First-principles data

Compound; Symmetry; System; experiment; Theory; Remark; Result
rhombohedral BaPdAlIn; No. 160; -; -; DFT-PBEsol; -; energy of formation -0.53 eV per atom
Hf4AuGaN2; P-6m2; -; -; DFT-r2SCAN; -; density of states within about 0.2 eV of the Fermi level 0.309 states/eV per atom
tetragonal Ta3TiW4; No. 123; -; -; DFT (LDA); -; volume 16.0 Å³ per atom
orthorhombic Hf2Ta2C3N; No. 47; -; -; r²SCAN+SOC; doubtful: it includes the strain energy of another functional's geometry; energy of formation -1.10 eV per atom
rhombohedral Pb2S3; No. 166; fixed Sn2S3 cell; -; r²SCAN+rVV10+SOC; -; density of states within about 0.2 eV of the Fermi level 0.461 states/eV per atom
orthorhombic Fr2CuAgTiTe4; No. 21; -; -; DFT-HSE06; -; calculated band gap 1.73 eV
NbNiAl2; Pmmn; on the lattice of NbNiCu2; -; HSEsol; -; density of states within about 0.2 eV of the Fermi level 0.434 states/eV per atom
GaAuBi2; R3m; -; -; DFT-PBEsol; -; lowest optical phonon at the zone centre (negative if imaginary) 22.58 cm⁻¹
CdTiO3; Cmc21; -; CdTiO3 (R-3): formation enthalpy -1231 kJ/mol (298 K, Barin's thermochemical tables); DFT-PBEsol; -; energy of formation -2.23 eV per atom
cubic MnRhCoSi; No. 216; -; -; DFT (LDA); -; net moment 1.24 μB per atom
monoclinic SnPbMg2SeTe3; No. 6; -; -; DFT-PBEsol; -; volume 32.4 Å³ per atom
Cs3K3BrCl2I3; Cm; -; -; r²SCAN+D4; doubtful: it includes the strain energy of another functional's geometry; energy of mixing from CsKBrI and CsKClI in the R3m structure 1.122 meV/atom